First-principles data

Compound & Space group & Functional & Remark & Magnetization M [Bohr magnetons per atom] & measured \\
\hline
orthorhombic hafnium manganese phosphide (HfMnP) & No. 62 & r²SCAN & - & 0.69 & saturation moment per atom = 0.6667 μB (orthorhombic TiNiSi-type, 2 K, magnetometry) \\
trigonal LiMgGaAlPbBi & No. 156 & r²SCAN & - & 0.00 & - \\
orthorhombic Ga$_2$TiO$_4$Se & No. 57 & r2SCAN+U+rVV10 & - & 0.00 & - \\
Y6CrGe & Pmmn & r²SCAN & - & 0.70 & - \\
orthorhombic FeSbO$_3$ & No. 62 & r2SCAN+U & - & 0.00 & - \\
YNiRuIrPdZn & Cm & r²SCAN & the magnetic order is undecided & 0.03 & - \\
Ba13Nb6Mo10O48 & C2 & PBEsol & - & 0.00 & - \\
rhombohedral iron tantalum oxide (Fe$_3$TaO$_7$) & No. 166 & r2SCAN+U+rVV10 & the magnetic order is undecided & 0.45 & - \\